With r²SCAN, we obtain for the (10-10) surface of Fe2CoSb3 in P63/mmc a specific surface energy of 0.99 J m⁻².
Calculations on tetragonal silicon disulfide in I$\bar{4}$2d, #122 with vdW-DF-cx yield a formation energy of -0.67 eV atom⁻¹. When SiS2 (Ibam) is measured, the formation enthalpy is -250 kJ/mol (298 K, thermochemical tables).
With r²SCAN, we obtain for BaYZrPdAu in Pmmn (remark: the magnetic order is undecided) a magnetic moment of 0.01 μB per atom.
Calculations on BiNbO$_{3}$ in P2$_{1}$/c, #14 with r2SCAN+rVV10 yield a formation energy of -2.26 eV atom⁻¹.
With r²SCAN, we obtain for Ti4GaB6 in Cmmm a magnetic moment of 0.00 μB per atom.
Calculations on ZrNb$_{3}$Mn$_{8}$ in P$\bar{4}$m2, #115 (double counting: fixed, bands: r2scan, kelvin: 600) with r2SCAN+DMFT at 600 K with a fixed double counting yield a magnetic-ion contribution to the states at the poorer edge of the DMFT gap (0 if there is no gap or a wide band sets it) of 0.00 %.
With r²SCAN, we obtain for LiTi(CN$_{2}$)$_{2}$ in Pbcn, #60 a bulk modulus B$_{0}$ of 88 GPa.
Calculations on RbSrBr$_{3}$ in Pnma, #62 with r²SCAN yield a volume per atom of 38.8 Å³/atom.
With r2SCAN+rVV10, we obtain for Sr$_{4}$BiSbTe in I2$_{1}$2$_{1}$2$_{1}$, #24 a volume per atom of 35.7 Å³/atom.
With r²SCAN, we obtain for Sr$_{2}$ZnO$_{2}$(SeO$_{4}$) in Pc, #7 a computed band-gap energy of 1.81 eV.
Calculations on Fe$_{12}$O$_{15}$(OH)$_{6}$·H$_{2}$O in C2, #5 with r2SCAN+U+rVV10 yield a highest magnetic moment on any atom of 3.96 μB, a saturation magnetisation μ_0M_s of 0.00 T and a min(E$_{non}$-FM) − E$_{FM}$ of -212 meV per magnetic atom.
Calculations on Zn$_{3}$AlSb$_{3}$ in P$\bar{4}$m2, #115 with r2SCAN+rVV10 yield a computed band-gap energy of 0.00 eV.